{"formula": "C5H5NO3", "sg": "Pnma", "xc": "SevenNet-0+D3(BJ) (machine-learned potential)", "cell volume per atom [Å^3/atom]": 9.6, "measured": "volume = 10.29 Å³/atom (293 K, diffraction)"}